Al4 C1 O4 (space group Cmc2<sub>1</sub>) | AMSET (on r²SCAN's bands) | photodiode electron mobility μ<sub>n</sub> 260.5 cm2/V·s | mobility μ<sub>p</sub> of holes in the photodiode material 2.6 cm2/V·s
LiAcBi (space group P4/nmm) | r²SCAN+rVV10 | compression modulus 41 GPa
Bi1 Mo1 O4(-111) surface (space group P-1) | r²SCAN | ionisation energy 4.80 eV
Ir3 Zn1 (space group P6<sub>3</sub>/mmc), spin-orbit: if heavy | Ziman's formula (on r²SCAN's electron-phonon coupling, with PBEsol's spin-orbit correction) | relative increase in electron-phonon resistivity with temperature at room temperature in r²SCAN (spin-orbit correction included, if any) 0.347 % per K
Al1 Cd1 Cu1 Te3 (space group Cm) | HSE | volume per atom 30.0 Å^3/atom
Ag1 Gd1 Te2 (space group P-42<sub>1</sub>m) | r²SCAN | compression modulus 43 GPa
Pt1 Sc2 Sn1 (space group P2<sub>1</sub>/m) | r²SCAN | theoretical density 8.06 g/cm3 | E<sub>compound</sub> − E<sub>competing</sub> phases -16 meV per atom | atomization energy per atom 5.29 eV atom⁻¹ | electronic DOS g(E<sub>F</sub>) 0.19 per eV per atom
K1 Pr1 Te4 (space group P4/nbm) | r²SCAN | volume per atom 36.1 Å^3/atom [lab value: volume = 34.89 Å³/atom (diffraction)]
Ca3 Fe2 Hf2 O12 Si1 (space group I4<sub>1</sub>/acd) | r²SCAN+U | compression modulus 131 GPa
O4 Si1 Zr1 (space group I4<sub>1</sub>/amd), gap: HSE06, wavelength: 589, thickness: 500 | r²SCAN with independent particles and HSE06's gap | polarization anisotropy of the absorption onset 0.01 eV | α at λ = 589 nm 0.00 per μm | maximum theoretical power conversion efficiency (PCE) of a solar absorber layer 500 nm thick 0.0 % | high-frequency dielectric constant ε<sub>∞</sub> in the independent-particle approximation 3.56 | V-number 52.2 [lab value: electronic permittivity = 3.84 (zircon, above 10^12 Hz)]
Bi14 Mo1 O24 (space group P1), gap: HSE06, wavelength: 589, thickness: 500 | an independent-particle absorption spectrum (r²SCAN, shifted to HSE06's gap) | theoretical optical absorption edge minus bandgap 0.16 eV | refractive index n (λ = 589 nm) 2.34 | Δn(589 nm) 0.013
Bi4 Se3 Te3 (space group R3m) | HSE | theoretical direct gap E<sub>g</sub>^dir 0.68 eV
α-Zn<sub>2</sub>V<sub>2</sub>O<sub>7</sub> | r²SCAN+rVV10 | maximum M<sub>2</sub> (longitudinal acoustic mode) 26.65 10⁻¹⁵ s³/kg | highest value of the Brillouin figure n⁷p²/(ρv) 707.3 10⁻⁹ m² s/kg | pressure coefficient of the mean refractive index 19.19 10⁻³ per GPa | maximum stress-optic constant C 11.22 per TPa
Ta3B4 (space group Immm) | r²SCAN | room-temperature resistivity 9.6 micro-ohm cm
In1 O3 Si1 (space group P-31m) | r²SCAN | enthalpy of formation -2.37 eV atom⁻¹
As3 Ga5 Te3 (space group Cm) | HSE | theoretical electronic band gap 0.94 eV
YNiSb (space group F-43m) | strained cells' stresses (r²SCAN+rVV10) | longitudinal elastic modulus (AMSET input) 186 GPa
La4Cu3Bi8 (space group P-4m2) | r²SCAN | magnetic moment per atom 0.00 μ_B/atom
As1 S1 Si1 (space group P-1) | r²SCAN+rVV10 | r2SCAN Boltzmann-transport lattice thermal conductivity κ<sub>l</sub> along the best-conducting direction at room temperature 19.41 W m-1 K-1
Al1 B1 S4 Zn1 (space group I-4) | r²SCAN+rVV10 | r2SCAN Boltzmann-transport lattice thermal conductivity κ<sub>l</sub> along the best-conducting direction at room temperature 16.77 W m-1 K-1
Ti4MoCo3 (space group P4/mmm) | r²SCAN | highest magnetic moment on any atom 1.32 Bohr magnetons | volume magnetization μ<sub>0M</sub> 0.14 T | modulus of the electron spin polarization P(E<sub>F</sub>) 47 % | energy advantage of parallel spin alignment over the best alternative arrangement 32 meV per magnetic atom
Al2 As4 Ca3 (space group C2/c) | HSE | enthalpy of formation -1.08 eV atom⁻¹
F6 Ni1 V1 (space group R-3) | the RPA on the spins' coupling (on r²SCAN+U's orbitals) | E<sub>AFM</sub> − E<sub>FM</sub> (RPA) -7 meV per magnetic atom | superexchange interaction via one bridging anion in the random-phase approximation -3.6 meV
C1 Sb3 Zr5 (space group P6<sub>3</sub>/mcm) | r²SCAN | theoretical density 7.70 g/cm3 | E<sub>compound</sub> − E<sub>competing</sub> phases -10 meV per atom | atomization energy per atom 5.72 eV atom⁻¹ | electronic DOS g(E<sub>F</sub>) 0.69 per eV per atom
In1 Li1 S4 Zn2 (space group I-42m) | strained cells' levels (r²SCAN, without spin-orbit coupling) | deformation potential E<sub>def</sub> of the valence band 1.1 eV
Al1 Li1 Te2 (space group I-42d) | r²SCAN+rVV10 | enthalpy of formation -0.83 eV atom⁻¹
Ag2 Cl2 I1 (space group Immm) | r²SCAN | compression modulus 21 GPa
barite (BaSO<sub>4</sub>) | BSE on r²SCAN | S K-edge linear dichroism 0.70 Mb | BSE core-exciton binding energy of the first S K-edge peak 2.6 eV
Ca4 Sb2 Te1 (space group I-42d) | HSE | κ<sub>lat</sub> (a axis, 300 K, HSE06 BTE) 1.44 W m-1 K-1 | lattice thermal conductivity κ<sub>b</sub> at room temperature from HSE06 BTE calculations 1.44 W m-1 K-1 | HSE06 κ<sub>ph</sub>(300 K) along the crystallographic c axis from the Peierls–Boltzmann equation 1.64 W m-1 K-1 | HSE06 BTE mean free path Λ<sub>50</sub> at 50% thermal conductivity accumulation at room temperature 18.5 nm | average lattice thermal conductivity without isotope scattering at room temperature from the Boltzmann transport equation using HSE06 1.52 W m-1 K-1 | relative contribution of four-phonon processes to the scattering of heat-carrying modes at room temperature, from the Boltzmann transport equation with HSE06 6.2 %
In1 Ni6 Y12(411) surface (space group Im-3) | r²SCAN | surface energy σ 1.27 J/m^2
Sn1 Y1 Zn1 (space group P6<sub>3</sub>/mmc) | r²SCAN+rVV10 | theoretical electronic band gap 0.00 eV
Li2ZnMnF6 (space group R-3) | r²SCAN | volume per atom 11.1 Å^3/atom